AlBaSi (P-6m2), biaxial ε∥ = -1.5%, (0001) plane / r2SCAN (remark: without LO-TO splitting) / ω_max(Γ): 444 1/cm
rutile (O2Ti), biaxial ε∥ = +1.5%, (001) plane / GFN1-xTB (tight binding) (remark: without LO-TO splitting) / ω_max(Γ): 640 1/cm [measured: unstrained O2Ti (rutile, P42/mnm): highest zone-centre phonon = 826 cm⁻¹ (B2g, highest Raman-active mode)]
Sn3Ge3P8 (R-3m) / MACE-MPA-0 (machine-learned potential) (remark: without LO-TO splitting) / ω_max(Γ): 319 1/cm
GaLaO3 (Pm-3m), pressurized to 2 GPa / MACE-MPA-0 (machine-learned potential) (remark: without LO-TO splitting) / ω_max(Γ): 624 1/cm
MgO2Zn (P3m1), -3% strain applied along the [11-20] axis / PBEsol (remark: without LO-TO splitting) / ω_max(Γ): 552 1/cm
Au2CuSn3 (Cmc2_1) / PET-OMAD-S (machine-learned potential) (remark: without LO-TO splitting) / ω_max(Γ): 196 1/cm
Ti3GaO6 (R3) / SevenNet-l3i5 (machine-learned potential) (remark: without LO-TO splitting) / ω_max(Γ): 529 1/cm
N2SnZn (R3m) / PBE (remark: without LO-TO splitting) / ω_max(Γ): 602 1/cm
F8HgMg3 (Pmmm) / PBEsol (remark: without LO-TO splitting) / ω_max(Γ): 589 1/cm
CaCd (Pm-3m), on the lattice of SrCd / RPBE (remark: without LO-TO splitting) / ω_max(Γ): 93 1/cm
S4SiZr (Cmmm) / SevenNet-l3i5 (machine-learned potential) (remark: without LO-TO splitting) / ω_max(Γ): 435 1/cm
Ru4GeSi (P-6m2) / PET-OMat-S (machine-learned potential) (remark: without LO-TO splitting) / ω_max(Γ): 304 1/cm
GeSe4Sn (Cmmm) / MACE-MPA-0 (machine-learned potential) (remark: without LO-TO splitting) / ω_max(Γ): 161 1/cm
Ag2TaNbO6 (R3) / MACE-MPA-0 (machine-learned potential) (remark: without LO-TO splitting) / ω_max(Γ): 868 1/cm
hexagonal La2O3 (P-3m1), -1.5% biaxial strain in the (0001) plane / PBEsol (remark: without LO-TO splitting) / ω_max(Γ): 442 1/cm [measured: unstrained La2O3 (P-3m1): highest zone-centre phonon = 408 cm⁻¹ (single crystal, Raman spectroscopy)]
InN2Sc (C2/m) / SevenNet-l3i5 (machine-learned potential) (remark: without LO-TO splitting) / ω_max(Γ): 559 1/cm
kyawthuite (BiSbO4) (C2/c), +2% biaxial strain in the (001) plane / PBEsol (remark: without LO-TO splitting) / ω_max(Γ): 725 1/cm [measured: unstrained BiSbO4 (C2/c): highest zone-centre phonon = 783 cm⁻¹ (powder, Raman)]
GeO4Sn (Cmmm), biaxial ε∥ = -1%, (001) plane / PBE (remark: without LO-TO splitting) / ω_max(Γ): 762 1/cm
MoSe4W (P-6m2), biaxial ε∥ = +0.8%, (0001) plane / GFN1-xTB (tight binding) (remark: doubtful: it relaxed to a cell whose proportions differ from the given one's by over 8%; without LO-TO splitting) / ω_max(Γ): 301 1/cm
O6PbSrZr2 (Pmm2) / SevenNet-0 (machine-learned potential) (remark: without LO-TO splitting) / ω_max(Γ): 768 1/cm
O4SiZr (F-43m), pressurized to 5 GPa / PBE (remark: without LO-TO splitting) / ω_max(Γ): 1102 1/cm [measured: O4SiZr (zircon, tetragonal, I41/amd) at ambient pressure: highest zone-centre phonon = 1008 cm⁻¹ (Raman spectroscopy)]
AlC2InZr4 (P-6m2) / SevenNet-0 (machine-learned potential) (remark: without LO-TO splitting) / ω_max(Γ): 489 1/cm
Hg8S3Se3Te2 (P3m1) / PET-OMat-S (machine-learned potential) (remark: without LO-TO splitting) / ω_max(Γ): 237 1/cm
Sc2YN3 (P-3m1) / PBE (remark: without LO-TO splitting) / ω_max(Γ): 602 1/cm
AsB (P6_3/mmc), biaxial ε∥ = -0.5%, (0001) plane / rev-vdW-DF2 (remark: without LO-TO splitting) / ω_max(Γ): 828 1/cm [measured: unstrained AsB (zinc blende, F-43m): highest zone-centre phonon = 698 cm⁻¹ (single crystal, 294 K, Raman spectroscopy)]
B2 PtTi / r2SCAN (remark: without LO-TO splitting) / ω_max(Γ): 143 1/cm
Al2Ti (Cmmm), +2.4% strain applied along the [100] axis / PET-OMat-S (machine-learned potential) (remark: without LO-TO splitting) / ω_max(Γ): 346 1/cm
CuNaS (P4/nmm) / r2SCAN (remark: without LO-TO splitting) / ω_max(Γ): 268 1/cm
CdMgS2 (R-3m), biaxial ε∥ = -1.5%, (0001) plane / PBE (remark: without LO-TO splitting) / ω_max(Γ): 280 1/cm
MoSi2-type AlAu2 / r2SCAN (remark: without LO-TO splitting) / ω_max(Γ): 194 1/cm
ThBi2 (P4/nmm), at 1 GPa / PBEsol (remark: without LO-TO splitting) / ω_max(Γ): 122 1/cm
BiFeO6Sr2 (P4/mmm) / SevenNet-l3i5 (machine-learned potential) (remark: without LO-TO splitting) / ω_max(Γ): 688 1/cm